Calculated properties

wurtzite CdS in P63mc, no. 186; PBEsol (remark: without LO-TO splitting); highest-frequency Γ mode without LO–TO splitting 295 1/cm; vs experiment: CdS (F-43m): highest zone-centre phonon = 246 cm⁻¹ (film, 4.1 nm, 100 K, in situ resonant Raman)
PtNi3Si4 in Pmc21, no. 26, uniaxial strain ∥ [100]: +2%, transverse dimensions constant; PBE (remark: doubtful); strain energy per atom 3.451 meV per atom
ZrTi2TaVN5 in Imm2, no. 44; PBE; magnetization M 0.13 Bohr magnetons per atom
SnTe in P-6m2, no. 187; PBE; formation enthalpy -0.16 eV atom⁻¹; vs experiment: SnTe (cubic, Fm-3m): formation enthalpy = -61.1 kJ/mol
PbS in I4/mmm, no. 139; r²SCAN+rVV10; shear modulus (VRH average) 33.03 GPa; isotropic Young's modulus in the Voigt–Reuss–Hill (VRH) scheme 83.84 GPa; total energy with respect to the NaCl-type structure 1.55 meV per atom; ν (Hill average) 0.269; vs experiment: PbS (galena, Fm-3m): shear modulus = 32.6 GPa (isotropic mean value for mineral); PbS (rock salt, Fm-3m): Young's modulus = 70.2 GPa (ultrasonic sound velocity), Poisson's ratio = 0.28 (ultrasonic sound velocity)
Ti2HfCN2 in P3m1, +2% biaxial strain in the (0001) plane; PBE; volume per atom 10.9 Å^3/atom
MoNbSe4 in P-6m2, no. 187, -1.6% isotropic strain within the (0001) plane; GFN1-xTB (tight binding); N(E) within ~0.2 eV of EF 0.786 states/eV per atom; strain energy per atom 3.908 meV per atom; half-trace of the in-plane stress tensor (compression negative) -2.253 GPa
Si3C2Ge in P3m1, no. 156, external pressure of 6 GPa; rev-vdW-DF2; volume per atom 13.0 Å^3/atom
Bi2Sb2SeTe5 in Cm, no. 8; r²SCAN+D3(BJ); computed direct band gap 0.157 eV
NiCu3 in Cmmm, no. 65, +2.4% isotropic strain within the (100) plane; PBEsol; lattice parameter a 4.924 Å; b 7.180 Å; cell parameter along the c axis 2.573 Å; density 9.104 g/cc; mean nearest-neighbour (NN) spacing 2.462 Å; shortest Cu–X distance (X in the first shell) 2.462 Å
2H-WSe2, -2.4% isotropic strain within the (0001) plane; r²SCAN+D3(BJ)-ATM; strain energy per atom 18.73 meV per atom; half-trace of the in-plane stress tensor (compression negative) -6.253 GPa
Ge2SiN4 in Cc, no. 9, uniaxial strain ∥ [010]: -3%, transverse dimensions constant; PBEsol; frequency of the lowest Γ-point optical mode (negative values denote imaginary frequencies) 158.8 1/cm; relative permittivity εr (electronic contribution, averaged over directions) 5.312; mean long-wavelength refractive index 2.305
Sc2GaN3 in P-3m1; LDA; frequency of the lowest Γ-point optical mode (negative values denote imaginary frequencies) 117.3 1/cm
BaFe4Sb12 in Im-3; PBE; volume per atom 23.3 Å^3/atom
In2GaAlS6 in R3, no. 146; PBEsol; formation enthalpy -0.68 eV atom⁻¹
Pb2ZrNbO6 in P4/mmm, no. 123; PBEsol; density 8.416 g/cc; mean nearest-neighbour (NN) spacing 2.191 Å; lattice parameter a 5.785 Å; cell parameter along the c axis 4.094 Å; avg. NN distance at the Zr site (6 neighbors) 2.079 Å